Calculated properties

monoclinic BrCl4Na5 (C2/m) was studied in r²SCAN+D4, where its average volume per atom equals 22.7 Å³/atom.
CaBe2P2 (P-3m1) was studied in GGA-PBEsol, where its average volume per atom equals 15.6 Å³/atom.
Within GGA-PBEsol, tetragonal IrSi3Th (I4mm) is found to have an average volume per atom of 17.4 Å³/atom.
Ti2TaSi5Ge (P1) was studied in PET-OMAD-S (machine-learned potential), where its average volume per atom equals 14.2 Å³/atom.
monoclinic Ga2S3SeTl2 (Pm) was studied in r²SCAN, where its average volume per atom equals 24.0 Å³/atom.
tetragonal CaCl2I2Rb2 (I4/mmm) was studied in PET-MAD-S 1.6 (machine-learned potential), where its average volume per atom equals 38.4 Å³/atom.
Within GGA-PBEsol, hexagonal Co3SiTi2 (P6_3/mmc) is found to have an average volume per atom of 11.9 Å³/atom.
monoclinic O4SbSc (P2_1/c) was studied in MACE-MPA-0 (machine-learned potential), where its average volume per atom equals 12.2 Å³/atom.
hexagonal N2TaY (P6_3/mmc) was studied in PET-MAD-S 1.6 (machine-learned potential), where its average volume per atom equals 12.2 Å³/atom.
orthorhombic B4Nb8SSeSn2 (Imm2) was studied in GGA-PBEsol, where its average volume per atom equals 15.2 Å³/atom.
Within GGA-PBEsol, rhombohedral IrO12RuSr8 (R-3) is found to have an average volume per atom of 14.5 Å³/atom.
Within SevenNet-0 (machine-learned potential), Ag4Cu3Al (R3m) is found to have an average volume per atom of 15.6 Å³/atom.
tetragonal In3NiPd2 (P4/mmm) was studied in GGA-PBEsol, where its average volume per atom equals 16.4 Å³/atom.
Within r²SCAN+rVV10, orthorhombic F3OW (Cmcm) is found to have an average volume per atom of 12.3 Å³/atom.
Sr2Sb2O4BrCl (Pm) was studied in GGA-PBEsol, where its average volume per atom equals 21.4 Å³/atom.
orthorhombic In2STe (Ima2) was studied in r²SCAN, where its average volume per atom equals 29.8 Å³/atom.
hexagonal Ca2IrMg3 (P6_3/mmc) was studied in GGA-PBEsol, where its average volume per atom equals 22.7 Å³/atom.
orthorhombic Ga2GeO5 (Pnnm) was studied in MACE-MPA-0 (machine-learned potential), where its average volume per atom equals 12.8 Å³/atom.
monoclinic Cr2NbSe6 (C2/m) was studied in r²SCAN+rVV10, where its average volume per atom equals 21.3 Å³/atom.
MoWPd2Pt2 (Pmm2) was studied in r²SCAN, where its average volume per atom equals 15.0 Å³/atom.
trigonal Ge2O6Zr (P-31m) was studied in HSE, where its average volume per atom equals 10.4 Å³/atom.
rhombohedral Hf5N4 (R-3m) was studied in r²SCAN, where its average volume per atom equals 12.9 Å³/atom.
Fe4Co3PtNi2 (P4mm) was studied in r²SCAN, where its average volume per atom equals 11.8 Å³/atom.
Fe2Co2Ni (I4mm) was studied in r²SCAN, where its average volume per atom equals 11.2 Å³/atom.
forsterite (dimagnesium silicate) (Pnma) was studied in SevenNet-0 (machine-learned potential), where its average volume per atom equals 10.7 Å³/atom. Experimentally, it has a volume of 10.36 Å³/atom (295 K, diffraction).
monoclinic Sb2Te5 (C2/m) was studied in PBEsol+D3, where its average volume per atom equals 32.0 Å³/atom.
rhombohedral Pb2STe (R3m) was studied in MACE-MPA-0 (machine-learned potential), where its average volume per atom equals 33.1 Å³/atom.
Within GGA-PBEsol, monoclinic CdHg6S5SeTe (Cm) is found to have an average volume per atom of 26.9 Å³/atom.
Within PET-MAD-S 1.6 (machine-learned potential), hexagonal CdPb3Zr5 (P6_3/mcm) is found to have an average volume per atom of 22.8 Å³/atom.
rhombohedral Br2CaHg (R-3m) was studied in DFT-LDA (remark: doubtful: it relaxed to a cell whose proportions differ from the given one's by over 8%), where its average volume per atom equals 36.2 Å³/atom.
Within HSE, wurtz-stannite AgCd2GaSe4 is found to have an average volume per atom of 27.1 Å³/atom.
Within GGA-PBEsol, tetragonal CrEuO4 (I4_1/amd) is found to have an average volume per atom of 14.0 Å³/atom. Experiment gives CrEuO4 (I41/amd) a volume of 13.76 Å³/atom (diffraction).